First-principles data

[PET-MAD-S 1.6 (machine-learned potential)] hexagonal WO3 (space group P6/mmm, #191): Voigt–Reuss–Hill shear modulus = 111.9 GPa, Young's modulus (Voigt–Reuss–Hill average) = 275.4 GPa, energy difference ΔE with respect to the Pm-3m phase = -2.37 meV per atom
[rigid-ion Morse (force field)] TiZrCa2O6 (space group P4/mmm, #123): Voigt–Reuss–Hill shear modulus = 101.4 GPa, Young's modulus (Voigt–Reuss–Hill average) = 256.2 GPa, c11 = 372.3 GPa, c12 = 80.07 GPa, c13 = 87.51 GPa, c33 = 370.3 GPa
[DFT-LDA] GaIn2P2As (space group P3m1, #156): Voigt–Reuss–Hill shear modulus = 36.76 GPa, Young's modulus (Voigt–Reuss–Hill average) = 94.05 GPa, c11 = 126.0 GPa, c12 = 46.01 GPa, c13 = 39.03 GPa
[DFT-LDA] Na6SbBi (space group P-6m2, #187): Voigt–Reuss–Hill shear modulus = 13.19 GPa, Young's modulus (Voigt–Reuss–Hill average) = 32.93 GPa, c11 = 45.49 GPa, c12 = 16.95 GPa, c13 = 4.76 GPa
[GGA-PBE] galena (PbS) (space group Fm-3m): Voigt–Reuss–Hill shear modulus = 30.32 GPa, Young's modulus (Voigt–Reuss–Hill average) = 76.39 GPa, c11 = 125.5 GPa, c12 = 16.78 GPa, c44 = 20.07 GPa [measured: shear modulus = 33 GPa (cubic, polycrystal, 293 K, isotropic average from single-crystal data), Young's modulus = 83.3 GPa (galena, isotropic mean value for mineral), C11 = 127 GPa (galena, single crystal, 298 K), C12 = 28.9 GPa (galena, 298 K), C44 = 25 GPa (galena, single crystal, 298 K)]
[PET-OMat-S (machine-learned potential)] Cs2Ge2Br3I3 (space group Pmmm, #47): Voigt–Reuss–Hill shear modulus = 10.55 GPa, Young's modulus (Voigt–Reuss–Hill average) = 27.00 GPa
[GGA-PBEsol] AlGa5As5Sb (space group P3m1, #156): Voigt–Reuss–Hill shear modulus = 36.39 GPa, Young's modulus (Voigt–Reuss–Hill average) = 92.06 GPa, c11 = 116.2 GPa, c12 = 46.93 GPa, c13 = 29.96 GPa, c33 = 141.9 GPa
[SevenNet-l3i5 (machine-learned potential)] NbGaC2 (space group P6_3mc, #186): Voigt–Reuss–Hill shear modulus = 56.08 GPa, Young's modulus (Voigt–Reuss–Hill average) = 154.6 GPa, c11 = 329.6 GPa, c12 = 220.1 GPa, c13 = 168.8 GPa, c33 = 214.8 GPa
[SevenNet-l3i5 (machine-learned potential)] NiPdSi2 (space group P21/m): Voigt–Reuss–Hill shear modulus = 33.71 GPa, Young's modulus (Voigt–Reuss–Hill average) = 94.36 GPa
[GGA-PBEsol] In2GaAlSe6 (space group P-6m2) (remark: doubtful): Voigt–Reuss–Hill shear modulus = 19.71 GPa, Young's modulus (Voigt–Reuss–Hill average) = 53.69 GPa, c11 = 86.66 GPa, c12 = 69.05 GPa, c13 = 37.33 GPa, c33 = 122.3 GPa
[PET-OMat-S (machine-learned potential)] Zn5Se2Te3 (space group R3m, #160): Voigt–Reuss–Hill shear modulus = 22.40 GPa, Young's modulus (Voigt–Reuss–Hill average) = 57.83 GPa, c11 = 81.17 GPa, c12 = 30.78 GPa, c13 = 25.41 GPa, c33 = 88.76 GPa
[r²SCAN] Eu3STe2 (space group P-3m1, #164): Voigt–Reuss–Hill shear modulus = 28.98 GPa, Young's modulus (Voigt–Reuss–Hill average) = 70.15 GPa, c11 = 75.51 GPa, c12 = 18.10 GPa, c13 = 27.02 GPa, c33 = 67.92 GPa
[GFN1-xTB (tight binding)] Al4AsP3 (space group P-43m, #215): Voigt–Reuss–Hill shear modulus = 35.76 GPa, Young's modulus (Voigt–Reuss–Hill average) = 91.61 GPa, c11 = 101.2 GPa, c12 = 53.91 GPa, c44 = 47.23 GPa, Poisson's ratio ν_H in the Hill approximation = 0.281
[PET-OMAD-S (machine-learned potential)] GeSi2O6 (space group C2, #5): Voigt–Reuss–Hill shear modulus = 33.26 GPa, Young's modulus (Voigt–Reuss–Hill average) = 75.38 GPa
[PET-MAD-S 1.6 (machine-learned potential)] Al5Sb3As2 (space group I-4m2, #119): Voigt–Reuss–Hill shear modulus = 33.12 GPa, Young's modulus (Voigt–Reuss–Hill average) = 83.18 GPa, c11 = 106.0 GPa, c12 = 22.16 GPa, c13 = 41.97 GPa, c33 = 86.80 GPa
[PET-OMat-S (machine-learned potential)] NbHfC2 (space group P4/mmm, #123), on the lattice of TaNbC2: Voigt–Reuss–Hill shear modulus = 202.6 GPa, Young's modulus (Voigt–Reuss–Hill average) = 501.4 GPa, c11 = 582.7 GPa, c12 = 242.4 GPa, c13 = 132.9 GPa, c33 = 681.2 GPa
[SevenNet-l3i5 (machine-learned potential)] HfFe2BaO6 (space group R3, #146): Voigt–Reuss–Hill shear modulus = 47.03 GPa, Young's modulus (Voigt–Reuss–Hill average) = 123.3 GPa, c11 = 225.2 GPa, c12 = 93.54 GPa, c13 = 53.03 GPa, c33 = 157.6 GPa
[MACE-MPA-0 (machine-learned potential)] Ti2SnCaO6 (space group Pmm2, #25): Voigt–Reuss–Hill shear modulus = 44.46 GPa, Young's modulus (Voigt–Reuss–Hill average) = 111.1 GPa
[MACE-MPA-0 (machine-learned potential)] Pt3Pd2Ni3Si4 (space group Pm): Voigt–Reuss–Hill shear modulus = 37.92 GPa, Young's modulus (Voigt–Reuss–Hill average) = 106.4 GPa
[revPBE] NaCsF2 (space group R-3m, #166): Voigt–Reuss–Hill shear modulus = 12.70 GPa, Young's modulus (Voigt–Reuss–Hill average) = 33.02 GPa, c11 = 42.67 GPa, c12 = 23.16 GPa, c13 = 16.69 GPa
[MACE-MPA-0 (machine-learned potential)] fcc La (space group Fm-3m, #225): Voigt–Reuss–Hill shear modulus = 16.61 GPa, Young's modulus (Voigt–Reuss–Hill average) = 40.20 GPa, c11 = 36.64 GPa, c12 = 16.38 GPa, c44 = 23.14 GPa [measured: C11 = 34.5 GPa (fcc, single crystal, 298 K, metastable fcc phase), C12 = 20.4 GPa (fcc, single crystal, 298 K, metastable fcc phase), C44 = 18 GPa (fcc); La (P63/mmc): shear modulus = 15 GPa (298 K); La (hcp, P63/mmc): Young's modulus = 38.4 GPa]
[PET-OMAD-S (machine-learned potential)] YScN2 (space group I4_1/amd, #141): Voigt–Reuss–Hill shear modulus = 131.1 GPa, Young's modulus (Voigt–Reuss–Hill average) = 314.0 GPa, c11 = 350.3 GPa, c12 = 77.83 GPa, c13 = 82.12 GPa, c33 = 374.2 GPa
[MACE-MPA-0 (machine-learned potential)] PbGe9 (space group R3m, #160): Voigt–Reuss–Hill shear modulus = 30.35 GPa, Young's modulus (Voigt–Reuss–Hill average) = 78.45 GPa, c11 = 109.3 GPa, c12 = 41.39 GPa, c13 = 37.31 GPa, c33 = 115.9 GPa
[MACE-MPA-0 (machine-learned potential)] AgNa2I3 (space group P-3m1, #164): Voigt–Reuss–Hill shear modulus = 7.63 GPa, Young's modulus (Voigt–Reuss–Hill average) = 20.26 GPa, c11 = 29.75 GPa, c12 = 16.63 GPa, c13 = 13.96 GPa, c33 = 28.03 GPa
[PET-OMat-S (machine-learned potential)] ZnAg (space group Pm-3m, #221), on the lattice of HfZn: Voigt–Reuss–Hill shear modulus = 12.06 GPa, Young's modulus (Voigt–Reuss–Hill average) = 33.32 GPa, c11 = 49.25 GPa, c12 = 45.93 GPa, c44 = 32.65 GPa, Poisson's ratio ν_H in the Hill approximation = 0.382 [measured: unstrained ZnAg (Pm-3m): C11 = 101.9 GPa (ultrasonic pulse-echo data of Matsuo 1980), C44 = 54.8 GPa (ultrasonic pulse-echo data of Matsuo 1980)]
[MACE-MPA-0 (machine-learned potential)] ScOH (space group Fddd, #70), on the lattice of InOH: Voigt–Reuss–Hill shear modulus = 48.10 GPa, Young's modulus (Voigt–Reuss–Hill average) = 113.8 GPa
[GGA-PBEsol] SnSi2 (space group P3m1, #156): Voigt–Reuss–Hill shear modulus = 41.46 GPa, Young's modulus (Voigt–Reuss–Hill average) = 103.5 GPa, c11 = 125.9 GPa, c12 = 41.38 GPa, c13 = 34.57 GPa, c33 = 144.9 GPa
[PET-MAD-S 1.6 (machine-learned potential)] Ti5C2N3 (space group R-3m, #166): Voigt–Reuss–Hill shear modulus = 171.1 GPa, Young's modulus (Voigt–Reuss–Hill average) = 420.7 GPa, c11 = 480.6 GPa, c12 = 144.6 GPa, c13 = 157.8 GPa, c33 = 451.9 GPa [measured: Ti5C2N3 (alloy, Fm-3m): Young's modulus = 459 GPa (298 K, sound velocity); TiC0.40N0.60 (alloy, Fm-3m): shear modulus = 199 GPa (296 K, surface Brillouin scattering)]
[GGA-PBEsol] Ga3InO6 (space group Cm, #8): Voigt–Reuss–Hill shear modulus = 51.69 GPa, Young's modulus (Voigt–Reuss–Hill average) = 125.9 GPa, Poisson's ratio ν_H in the Hill approximation = 0.218, polycrystalline P-wave velocity = 4.889 km/s, polycrystalline transverse sound velocity = 2.937 km/s
[r²SCAN] Ga3P2Sb (space group P3m1, #156): Voigt–Reuss–Hill shear modulus = 46.62 GPa, Young's modulus (Voigt–Reuss–Hill average) = 115.1 GPa, c11 = 139.4 GPa, c12 = 40.03 GPa, c13 = 33.30 GPa, c33 = 157.5 GPa
[PET-OMat-S (machine-learned potential)] TiPbO3 (space group Pm-3m, #221), on the lattice of PbZrO3: Voigt–Reuss–Hill shear modulus = 50.11 GPa, Young's modulus (Voigt–Reuss–Hill average) = 124.3 GPa, c11 = 117.5 GPa, c12 = 61.17 GPa, c44 = 73.67 GPa, Poisson's ratio ν_H in the Hill approximation = 0.241 [measured: unstrained TiPbO3 (P4mm): Young's modulus = 81 GPa (298 K); unstrained TiPbO3 (cubic paraelectric, Pm-3m): C11 = 234 GPa (783 K), C44 = 62 GPa (783 K); unstrained TiPbO3 (tetragonal perovskite, P4mm): Poisson's ratio = 0.2]
[MACE-MPA-0 (machine-learned potential)] TiSiO4 (space group Cmmm, #65), on the lattice of HfSiO4: Voigt–Reuss–Hill shear modulus = 109.5 GPa, Young's modulus (Voigt–Reuss–Hill average) = 262.8 GPa, Poisson's ratio ν_H in the Hill approximation = 0.201, polycrystalline P-wave velocity = 8.768 km/s, polycrystalline transverse sound velocity = 5.366 km/s, θ_D from the mean sound velocity = 813.6 K